Simulation summary

We ran r2SCAN on W2CoIn (I4/mmm) and found that its largest atomic moment is 1.30 μB, its magnetisation is 0.00 T, its size of the spin polarisation at Fermi level is 0.00 % and its lead of parallel spins over the best other order is -15.7 meV per magnetic atom.

When TlCd2O2(BO3) (C2/m, No. 12) is calculated with HSE06, the computed band gap is 1.5 eV.

We ran r2SCAN on RhCuAl2 (Fm-3m) and found that its net moment is 0.0 μB per atom.

We ran r2SCAN on Co3GeSi2(100) surface (P21, No. 4) (remark: on (100), next to Co) and found that its barrier to splitting gaseous H2O in r2SCAN is 0.70 eV, its barrier to splitting adsorbed H2O in r2SCAN is 1.30 eV and its transition-state energy for splitting H2O in r2SCAN is 0.7 eV.

We ran PBEsol on MgZn2Te3O12 (P4/m, No. 83) and found that its net moment is 0.0 μB per atom.

When RbAcSiO4(210) surface (Pnma, No. 62) is calculated with r2SCAN (remark: on (210), next to Ac, O and Rb), the energy of H2's fragments side by side in r2SCAN is 0.14 eV.

When PdIn (P6/mmm, No. 191) is calculated with r2SCAN, the shear modulus is 45 GPa and the Young's modulus is 120 GPa.

We ran r2SCAN on Nd2Ru5B4(130) surface (Fmmm, No. 69) and found that its work function is 3.8 eV.

When Al8SnO14(100) surface (C2/m, No. 12) is calculated with the study of adsorption in HSE06+D4 (starting from r2SCAN's structures), the adsorption energy of H2O by HSE06+D4 is -0.82 eV, the adsorption energy of NH3 by HSE06+D4 is -1.12 eV and the adsorption energy of H2O less that of NH3 by HSE06+D4 is 0.29 eV.

When the (110) surface plane of lead-tin yellow type I (Pb2SnO4) (P42/mbc, No. 135) is calculated with r2SCAN, the ionization potential is 5.0 eV.

We ran r2SCAN+rVV10 on ZrOSe (P4/nmm, No. 129) and found that its computed band gap is 1.5 eV.

When ordered Ba0.5Sr0.5TiO3(11-20) surface (R3m, No. 160) is calculated with r2SCAN (remark: may be polar), the surface energy is 3.6 J/m².

We ran rev-vdW-DF2 on Pt4Br7F9 (P2, No. 3) and found that its net moment is 0.0 μB per atom.

We ran r2SCAN on Tl2Ce2O7 (Fd-3m, No. 227) and found that its energy of formation is -2.0 eV per atom.

When Te3SO12 (P-1, No. 2) is calculated with HSE06, the computed band gap is 2.0 eV.

When Hg2Ta2O7 (Fd-3m, No. 227) is calculated with HSE06, the computed least direct gap is 2.68 eV and the computed band gap with spin-orbit coupling is 1.99 eV. Experiment gives Hg2Ta2O7 (Fd-3m) a band gap of 1.8 eV.

When Cs3TiS3 (C2/m, No. 12) is calculated with the study of doping limits (r2SCAN, against HSE06's band edges), the n-type doping limit below the conduction-band bottom is 0.08 eV and the p-type doping limit above the valence-band top is -1.12 eV.

We ran r2SCAN+rVV10 on Li2MgSnSe4 (Aem2, No. 39) and found that its computed band gap is 2.1 eV. When Li2MgSnSe4 (orthorhombic diamond-like, Pmn21) is measured, the band gap is 2.62 eV (powder, 300 K, UV-vis-NIR diffuse reflectance).

We ran HSE06 on Ag2GeS3 (Cc) and found that its net moment is 0.0 μB per atom.

We ran r2SCAN+rVV10 on Sn2TeI2 (R-3m) and found that its barrier to sliding is 1.24 meV/Å² and its barrier to sliding, at the harder gap if there are two is 1.24 meV/Å².

When CsGaSb4Si2Se12 (P-42c, No. 112) (metal: Al, role: anode) is calculated with r2SCAN+rVV10, the mean voltage with Al down to 0.05 V is 0.40 V, the capacity for Al down to 0.05 V is 538 mAh/g and the change of volume with Al down to 0.05 V is 40 %.

When NaAgSc2O4 (P-3m1, No. 164) is calculated with r2SCAN+rVV10, the density is 4.71 g/cm³ and the cohesive energy is 5.86 eV/atom.

We ran an optimally tuned hybrid (PBE-based, with a spin-orbit correction) on RbGaO2 (I-42d, No. 122) and found that its computed excess of the least direct gap over the band gap, by the optimally tuned hybrid is 0.04 eV.

We ran HSE06 on RhVO4 (Cmcm, No. 63) and found that its energy of formation is -1.8 eV per atom.